Computed values

WICl₃ [#12] / r2SCAN+U+rVV10 / volume 28.4 Å³/atom
RbVOBr4 [C2] / r2SCAN+rVV10 / volume 27.5 Å³/atom
Ba2CuWO6 [C2/m] / r²SCAN / volume 13.9 Å³/atom; vs observed: Ba2CuWO6 (I4/m): volume 13.37 Å³/atom (diffraction)
BaAg4Br6 [I-42m] / r2SCAN+rVV10 / volume 30.1 Å³/atom